Simulation summary

ensemble Monte Carlo (on r2SCAN's valleys corrected by HSE06) gives Ag2GaInO4 (P2/m) (bands: hse06, direction: fastest, kelvin: 600, field: 100, length: 50) a peak electron drift velocity at 600 K of 1.831 10⁷ cm/s, a field strength at which the electron drift velocity rises to 90% of its maximum (T = 600 K) of 180 kV/cm, a field strength at which the electron velocity peaks at 600 K of 230 kV/cm, an electron drift velocity at 100 kV/cm and 600 K of 0.96 10⁷ cm/s, an average energy per electron at 600 K in an electric field of 100 kV/cm of 0.111 eV and an average electron velocity over the first 50 nm at 100 kV/cm and 600 K of 0.88 10⁷ cm/s.
DFT-r2SCAN predicts that the (211) surface of Ba2TiSnO6 (Fm-3m) has a surface energy per unit area of 1.19 J/m².
r2SCAN+rVV10 predicts that MgMnF6 (R-3) has a shear modulus of 41 GPa and a Young's modulus of 91 GPa.
DFT-r2SCAN gives PuFeAl (P-62m) a formation energy of -0.18 eV atom⁻¹.
DFT-r2SCAN gives ordered Ga0.5Al0.5N (P3m1) a lattice contribution to the thermal conductivity along a at 300 K (Boltzmann transport, r2SCAN functional) of 213.34 W m-1 K-1, a phonon thermal conductivity along b at 300 K from r²SCAN Boltzmann transport calculations of 213.34 W m-1 K-1, a c-axis phonon thermal conductivity κph at T = 300 K (Boltzmann transport equation, r²SCAN meta-GGA) of 133.08 W m-1 K-1, a Λ50 at 300 K (phonon BTE, r2SCAN) of 528.3 nm, a mean κ_lat at 300 K with no phonon–isotope scattering (r2SCAN phonon BTE) of 200.04 W m-1 K-1 and a 4ph scattering rate Γ_4ph normalised by the total rate for heat-carrying modes at 300 K (BTE with r2SCAN force constants) of 3.0 %.
Meep, on r2SCAN predicts that Sc2Mg2Ti (I4/mmm) has a dense L/S contrast of the mask of 93.6 % and a mask-induced best-focus difference between two pitches of 18.0 nm.
DFT-r2SCAN predicts that Ca5N6Si2 (C2/c) has a volumetric mass density of 3.07 g/cm3, an E_hull (compound itself excluded from the hull) of -31 meV atom⁻¹ and a cohesive energy Ec of 5.08 eV atom⁻¹.
DFT-r2SCAN predicts that Al3Pd4Zn (R3) has a volumetric mass density of 8.25 g/cm3, an E_hull (compound itself excluded from the hull) of 33 meV atom⁻¹, a cohesive energy Ec of 4.39 eV atom⁻¹ and a DOS at the Fermi level of 0.40 per eV per atom.
DFT-HSE06 gives Cu2O4W (P-1) a calculated band gap of 2.64 eV. In experiments on Cu2O4W (P1), the band gap is 1.97 eV (powder, diffuse reflectance).
DFT-r2SCAN gives AcGaO3 (Pm-3m) a calculated direct band gap of 4.02 eV.
DFT-r2SCAN predicts that Al2CuTi (P4/mmm) has a shear modulus of 83 GPa and a Young's modulus of 205 GPa.
DFT-PBEsol gives Ta2Al4C5 (R-3m) a logarithmic average phonon frequency ω_log of 20.6 meV, a clean-limit London penetration depth of 89 nm, a superconducting coherence length in the clean limit of 124 nm, a superconducting gap anisotropy on the Fermi surface of 26 % and a λ × mean-squared phonon energy of 815 meV².
DFT-r2SCAN predicts that the (114) surface of Be2PbSiP4 (I-4) has a surface energy per unit area of 0.86 J/m².
DFT-HSE06 predicts that CuIn2PS2 (I-4m2) (temperature: 300) has a phonon thermal conductivity along c at 300 K from Boltzmann transport calculations with the HSE06 hybrid functional of 7.30 W m-1 K-1.
DFT-r2SCAN gives tetragonal tungsten monoboride a Fermi velocity (RMS average) of 7.04 10⁵ m/s, an ωp (E ∥ a) of 6.31 eV, a plasma energy along the b direction of 6.31 eV and a plasma frequency along the c axis of 4.97 eV.
r2SCAN+U predicts that O3TiTl2 (Pnma) has a cell volume per atom of 19.4 A^3/atom.
DFT-r2SCAN predicts that Mo3Ni (Pm-3n) has a Fermi velocity (RMS average) of 3.48 10⁵ m/s, an ωp (E ∥ a) of 4.92 eV, a plasma energy along the b direction of 4.92 eV and a plasma frequency along the c axis of 4.92 eV.
HSE06, intrinsic part, bands filled at 300 K predicts that AlC2Ta3 MAX phase has a spin Hall conductivity (HSE06) of -687 ħ/e S/cm and a SHC for spin along the spin-current direction (HSE06) of 309 ħ/e S/cm.
rev-vdW-DF2 predicts that CuHf (P21/m) (no spin) has a volumetric mass density of 11.99 g/cm3 and a DOS at the Fermi level of 0.894 per eV per atom.
DFT-r2SCAN predicts that AgInPo4Zn2 (I-4) has a cell volume per atom of 34.4 A^3/atom.
Boltzmann equation in r2SCAN+U, with Sr's mass set to 137.3 predicts that BaNiO6SrW (F-43m) (temperature: 300, mass of: Sr, mass: 137.3) has a mean phonon Γ/ω at 300 K (r2SCAN+U BTE, atomic mass of one species altered) of 4.19 %, a relative coherence contribution to the lattice thermal conductivity at 300 K (BTE, r2SCAN+U, mass of one element modified) of 18.85 %, a ratio of four-phonon to total scattering for heat-transporting modes at T = 300 K in an r2SCAN+U BTE calculation with the mass of one atomic species altered of 30.8 % and a mean free path Λ50 at which the normalised cumulative κ_lat reaches 0.5 (r²SCAN+U BTE, one element's mass modified, T = 300 K) of 2.0 nm.
DFT-HSE06 gives CdGe2O5 (P-1) a cell volume per atom of 11.3 A^3/atom.
DFT-r2SCAN gives wurtzite-stannite Cu2MgSe4Si a cell volume per atom of 22.0 A^3/atom. Experiment gives it a volume of 21.98 Å³/atom (293 K, diffraction).
DFT-r2SCAN gives Al3FeMn2 (C2/m) a shear modulus of 66 GPa and a Young's modulus of 165 GPa.